NbAl (P-6m2), (11-20) surface, 10.3 Å film by DFT (PBEsol) => E_vac − E_F 3.9 eV
fcc cobalt(111) surface, 6.1 Å slab by DFT (PBEsol) => E_vac − E_F 5.1 eV; vs lab value: Co (fcc, Fm-3m): work function 5 eV
trigonal AuAgSn2(10-10) surface (P-3m1, trigonal), 11.2 Å slab by DFT-LDA => E_vac − E_F 4.6 eV
CuO (P42/mmc), (101) surface, 5.1 Å film by PW91 => E_vac − E_F 5.7 eV; vs lab value: CuO (C2/c): work function 5.34 eV (photoelectric threshold of semiconductor, surface possibly not fully clean)
orthorhombic VCoSi(100) surface (Pnma, orthorhombic), 11.8 Å slab by MS2 => E_vac − E_F 4.8 eV
monoclinic ordered NiGe0.5Si0.5(010) surface (P21/m, monoclinic), 5.0 Å slab by PW91 => E_vac − E_F 4.6 eV
cubic tantalum metal (Ta) (Im-3m, cubic), (110)-oriented surface, 18.6 Å slab by DFT (PBEsol) => E_vac − E_F 4.8 eV; vs lab value: work function 4.8 eV (bcc, single crystal, (110) face, thermionic emission)
tetragonal Ti2Ni2In(100) surface (P42/mnm, tetragonal), 13.7 Å slab by DFT (PBEsol) => E_vac − E_F 3.9 eV
hexagonal TaPbSe2(11-20) surface (P-6m2, hexagonal), 3.4 Å slab by DFT (PBE) => E_vac − E_F 4.3 eV
orthorhombic antimony(III) telluride (Sb2Te3) (Immm, orthorhombic), (100)-oriented surface, 6.5 Å slab by r2SCAN meta-GGA => E_vac − E_F 4.8 eV; vs lab value: Sb2Te3 (R-3m): work function 4.45 eV (bulk material value)
monoclinic WMoS2Te2 (Pm, monoclinic), sheet, 1L by DFT-LDA => E_vac − E_F 5.1 eV
trigonal Hf2TiCN2(10-10) surface (P-3m1, trigonal), 5.5 Å slab by MS2 => E_vac − E_F 3.8 eV
hafnium monocarbide (HfC), (110) film, ca. 14 Å thick by r2SCAN meta-GGA => E_vac − E_F 3.6 eV
orthorhombic ordered W0.5Mo0.5(010) surface (Cmme, orthorhombic), 8.9 Å slab by DFT (PBEsol) => E_vac − E_F 4.8 eV
MgScPtSi (P63mc), (10-10) surface, 3.7 Å film by DFT (PBEsol) => E_vac − E_F 3.0 eV
β-diplatinum silicide(10-10) surface, 5.6 Å slab by DFT (PBEsol) => E_vac − E_F 5.2 eV; vs lab value: Pt2Si (I4/mmm): work function 5.17 eV (photoemission in ultrahigh vacuum)
monoclinic Na6ZnGe2(010) surface (C2/m, monoclinic), 5.2 Å slab by PBEsol+D3(BJ) (remark: doubtful) => E_vac − E_F 2.4 eV
trigonal Nb2CN(11-20) surface (P3m1, trigonal), 8.1 Å slab by DFT (PBEsol) => E_vac − E_F 3.9 eV
Ga3AsBi2 (Imm2), (010) surface, 6.5 Å film by DFT (PBE) => E_vac − E_F 4.3 eV
LiAg, (110) film, roughly 13 Å in thickness, outermost Li sites occupied by Ti by DFT (PBE) => E_vac − E_F 4.0 eV
ordered AlTe0.5Se0.5, Bi replacing Te (BiTe) in a sheet, 1/9 substitution by PBE+D3(BJ) (remark: doubtful) => E_vac − E_F 4.8 eV
rhombohedral NiAg(10-10) surface (R-3m, rhombohedral), 4.7 Å slab by DFT (PBEsol) => E_vac − E_F 4.8 eV
monoclinic IrCoSi2(001) surface (P21, monoclinic), 13.9 Å slab by revPBE => E_vac − E_F 4.4 eV
orthorhombic Ti3Cu2Al(010) surface (Pmmn, orthorhombic), 12.5 Å slab by DFT-LDA => E_vac − E_F 4.0 eV
YNiC2 (Amm2), (010) surface, 6.7 Å film by DFT-LDA => E_vac − E_F 4.6 eV
beta-tin-type indium(III) antimonide(100) surface, 8.7 Å slab by DFT (PBEsol) => E_vac − E_F 4.6 eV; vs lab value: InSb (zinc blende, F-43m): work function 4.77 eV
hexagonal Mg5Pb(10-10) surface (P-62m, hexagonal), 19.3 Å slab by DFT-LDA => E_vac − E_F 3.6 eV
monoclinic HfTiMo2Si4(100) surface (C2/m, monoclinic), 12.5 Å slab by r2SCAN meta-GGA => E_vac − E_F 3.9 eV
rock-salt HfN (Fm-3m), (001) surface, 9.1 Å film by DFT (PBEsol) => E_vac − E_F 2.4 eV; vs lab value: HfN (Fm-3m): work function 3.7 eV
TiGeSi, (001) film, ca. 9 Å thick, in the ordered crystal's own setting, outermost Ge sites occupied by C by DFT (PBEsol) => E_vac − E_F 4.2 eV
hexagonal Mn3Ir(10-10) surface (P63/mmc, hexagonal), 13.4 Å slab by DFT (PBE) (remark: doubtful) => E_vac − E_F 4.8 eV
rhombohedral TiTa3C3(11-20) surface (R3m, rhombohedral), 4.6 Å slab by DFT-LDA => E_vac − E_F 4.2 eV